DFT results

| compound | symmetry | system | method | remark | result | expt. |
|---|---|---|---|---|---|---|
| CaSiO2 | P21 | - | r²SCAN | - | volume per atom 14.7 Å3/atom | - |
| Nb1 O3 Rb1 | P4mm | - | G0W0 with the Bethe-Salpeter equation (from r²SCAN) | - | lowest direct excitonic transition energy from G₀W₀ and the Bethe–Salpeter equation 3.85 eV; calculated exciton binding energy included in the optical gap 0.60 eV | - |
| diamond cubic Si | Fd-3m | - | HSE | - | total magnetic moment per atom 0.00 μ_B/atom | - |
| O6 V2 Zr1 | Pbca | - | r²SCAN+U | - | heat of formation -2.92 eV/atom | - |
| Bi1 Br1 Hg3 Se4 | P63mc | - | DD-r²SCANH with spin-orbit coupling | - | calculated energy gap 1.74 eV | - |
| Mn2 Pt1 Sr1 Te6 | Pm | - | r²SCAN | the magnetic order is undecided | total magnetic moment per atom 0.23 μ_B/atom | - |
| Cr3 Si1 Te4 | P6/mmm | ISPIN = 1 | r²SCAN | - | volume per atom 26.6 Å3/atom | - |
| WAl2As4 | P21 | - | PET-MAD, harmonic, on a structure that the potential relaxed and DFT didn't | - | lowest zone-center optical phonon frequency (MLIP, imaginary shown as negative) 23 cm-1; highest zone-centre mode wavenumber from an ML force field neglecting LO/TO splitting 394 cm-1; lowest cell-doubling zone-boundary phonon frequency (MLIP, imaginary modes shown as negative) 10 cm-1; MLIP minimum phonon frequency ω_min (negative if imaginary, otherwise 0) 0 cm-1; highest phonon frequency from a machine-learned interatomic potential 406 cm-1; ⟨ω_ph⟩ (ML potential) 212 cm-1 | - |
| Ga3 Mn2 | P4/mmm | - | r²SCAN | - | volume per atom 15.1 Å3/atom | - |
| La2 Sb1 Se1(10-14) surface | R-3m | - | r²SCAN | - | γ_surf 0.55 J m-2 | - |
| Fe2 Mn5 S8 | P2 | - | HSE | - | calculated energy gap 1.85 eV | - |
| SrGaS3 | C2 | - | r²SCAN | - | density 3.52 g/cm3; energy above the convex hull of competing phases 33 meV atom⁻¹; crystal binding energy relative to isolated atoms 4.12 eV/atom | - |
| Au2 Ge1 V5 | I4/mcm | - | r²SCAN | - | heat of formation -0.12 eV/atom | - |
| MgB2O4 | P21/c | (102) surface | r²SCAN | - | γ_surf 1.09 J m-2 | - |
| CaIn2TiO6 | Pnma | - | r²SCAN | - | volume per atom 12.3 Å3/atom | - |
| Hf1 Pd6 Ti1 | Fm-3m | - | r²SCAN | - | volume per atom 15.4 Å3/atom | - |
| cation-ordered rocksalt Li3NbO4 | - | - | HSE | - | calculated energy gap 5.51 eV | - |
| F1 Nb1 O1 | P-1 | - | r²SCAN | - | density 4.71 g/cm3; energy above the convex hull of competing phases 87 meV atom⁻¹; crystal binding energy relative to isolated atoms 6.15 eV/atom; DOS at the Fermi level 0.20 per eV per atom | - |
| Co1 Ge1(011) surface | P21/c | - | r²SCAN | - | WF 4.82 eV | - |
| In2 P2 Te1 Zn1 | P-3m1 | - | r²SCAN+rVV10 | - | heat of formation -0.32 eV/atom | - |
| Fe1 Ir1 | R-3m | - | r²SCAN | - | density 15.48 g/cm3; energy above the convex hull of competing phases 80 meV atom⁻¹; crystal binding energy relative to isolated atoms 6.02 eV/atom; DOS at the Fermi level 0.72 per eV per atom | - |
| Be1 Na2 O2 | Fmmm | - | r²SCAN | - | volume per atom 10.7 Å3/atom | Be1 Na2 O2 (P21): volume 11.89 Å³/atom (diffraction) |
| Al3NbO6 | P1 | - | r²SCAN | - | density 4.49 g/cm3; energy above the convex hull of competing phases 51 meV atom⁻¹; crystal binding energy relative to isolated atoms 6.50 eV/atom | - |
| Ba2Ge | P4/nmm | - | r²SCAN | - | total magnetic moment per atom 0.00 μ_B/atom | - |